Simulation summary

- HfZr3O8 [Pmmm], under an applied pressure of 3 GPa: WC mean electron effective mass 0.81 electron masses
- Al3Nb3N8 [P-6], under an applied pressure of 15 GPa: LDA volume 12 Å³ per atom
- In2GaAlN4 [Pm], +3.6% shear, axes [001] and [010]: PET-OMAD-S+D3(BJ) (machine-learned potential) energy relative to the unstrained cell 3.308 meV/atom, shear stress 2.339 GPa
- CsYHgSe3 [Cmcm], +1% biaxial strain parallel to (001): PET-OMat-S (machine-learned potential) volume 33 Å³ per atom [experimental value: unstrained CsYHgSe3 (Cmcm): volume = 30.65 Å³/atom (153 K, diffraction)]
- ZrMoCN [P3m1], -1.5% strain applied along the [0001] axis: LDA volume 11 Å³ per atom
- Ga2AlP3 [Cmc21], Cmc21 order with 33% unlike pairs: r²SCAN (remark: doubtful: it includes the strain energy of another functional's geometry) formation energy -0.6 eV per atom
- HfZrSnSiO8 [Pmmm]: PBEsol hole mass (harmonic mean over directions) 2.274 m_e
- Al4HfTiO10 [Amm2], (001) biaxial strain, ε∥ = +2.4%, ε⊥ = 0: MACE-MPA-0+D3(BJ) (machine-learned potential) energy relative to the unstrained cell 15.76 meV/atom, mean in-plane stress, positive in tension 9.255 GPa
- RuCoNiSi6 [Imm2]: PBEsol formation energy -0.5 eV per atom
- AlCu [P-1]: SevenNet-0 (machine-learned potential) volume 14 Å³ per atom [experimental value: AlCu (C2/m): volume = 14.03 Å³/atom (diffraction)]
- B2 YRh [Pm-3m]: LDA (VWN) theoretical band gap 0.0 eV
- W2MoO9 [P4/mmm], under an applied pressure of 4 GPa: LDA density of states within about 0.4 eV of the Fermi level 0.226 states/eV per atom
- CdHgZnS3 [P3m1], -1% biaxial strain parallel to (0001): PBE energy relative to the unstrained cell 1.696 meV/atom, mean in-plane stress, positive in tension -0.978 GPa
- BaTiSi3O9 [P-6c2], -0.5% biaxial strain parallel to (10-10): rigid-ion Morse (force field) volume 14 Å³ per atom [experimental value: unstrained BaTiSi3O9 (P-6c2): volume = 13.31 Å³/atom (diffraction)]
- HfSi7C8 [P3m1]: SevenNet-l3i5 (machine-learned potential) lowest optical phonon at the zone centre (negative if imaginary) 44.15 cm⁻¹
- NaAgO [I4/mmm]: MACE-MPA-0 (machine-learned potential) formation energy -0.9 eV per atom
- Ca2AuN [Fm-3m], under an applied pressure of 7.5 GPa: AM05 theoretical smallest direct gap 0.679 eV
- beta-Sn [I41/amd]: GFN1-xTB (tight binding) volume 22 Å³ per atom [experimental value: volume = 27.05 Å³/atom (diffraction)]
- HfZrGe2O8 [P2], +1.12% shear strain between [010] and [001]: PBEsol energy relative to the unstrained cell 0.135 meV/atom, shear stress 0.367 GPa
- MgZnSe2 [Cm], -1.2% strain applied along the [001] axis: PBE mean electron effective mass 0.15 electron masses
- Zr2HfC3 [I4/mmm], in the Zr2TaC3 lattice: WC theoretical band gap 0.0 eV
- VWO5 [I4mm]: LDA volume 16 Å³ per atom
- Ti2Si2MoC5 [R3m]: PET-MAD-S 1.6 (machine-learned potential) (remark: without LO-TO splitting) highest zone-center phonon frequency 879 cm⁻¹
- Pt3PO4F3 [R3]: MACE-MPA-0 (machine-learned potential) elastic constant C44 26.47 GPa, Poisson's ratio (Hill average) 0.259, longitudinal speed of sound in a polycrystal 2.733 km/s, transverse speed of sound in a polycrystal 1.560 km/s, elastic Debye temperature 199.4 K
- tetragonal BaCu2S2, +1% strain applied along the [100] axis: PBE+D3 energy relative to the unstrained cell 0.687 meV/atom, uniaxial stress, positive in tension 1.154 GPa
- Al3P2As [P-3m1]: GFN1-xTB (tight binding) lowest optical phonon at the zone centre (negative if imaginary) 107.8 cm⁻¹
- BaCa2F6 [P-3m1], -0.8% biaxial strain parallel to (0001): PET-OMAD-S+D3(BJ) (machine-learned potential) volume 15 Å³ per atom
- CrWN2 [P-3m1], +1% uniaxial strain along [0001]: PBEsol (remark: doubtful) density of states within about 0.2 eV of the Fermi level 0.653 states/eV per atom, mean Fermi velocity 4.629 10⁵ m/s, energy relative to the unstrained cell 2.020 meV/atom, uniaxial stress, positive in tension 7.200 GPa
- cubic GeTiO3: PBEsol Poisson's ratio (Hill average) 0.304, longitudinal speed of sound in a polycrystal 7.985 km/s, transverse speed of sound in a polycrystal 4.237 km/s, elastic Debye temperature 627.8 K
- Sn2Zn3SSe4 [Cm]: LDA volume 21 Å³ per atom
- hcp Ru [P63/mmc]: PBEsol elastic constant C13 187.8 GPa, elastic constant C33 714.2 GPa, elastic constant C44 207.9 GPa, Poisson's ratio (Hill average) 0.238, longitudinal speed of sound in a polycrystal 7.116 km/s, transverse speed of sound in a polycrystal 4.172 km/s [experimental value: C13 = 168 GPa (hexagonal, single crystal, 298 K), C33 = 624 GPa (hexagonal, single crystal, 298 K), C44 = 181 GPa, Poisson's ratio = 0.25 (hcp), longitudinal speed of sound = 6.534 km/s (298 K), transverse speed of sound = 3.93 km/s (single crystal, 295 K)]
- AlB7N8 [Fmm2], under an applied pressure of 2 GPa: r2SCAN+D3(BJ) hole mass (harmonic mean over directions) 1.308 m_e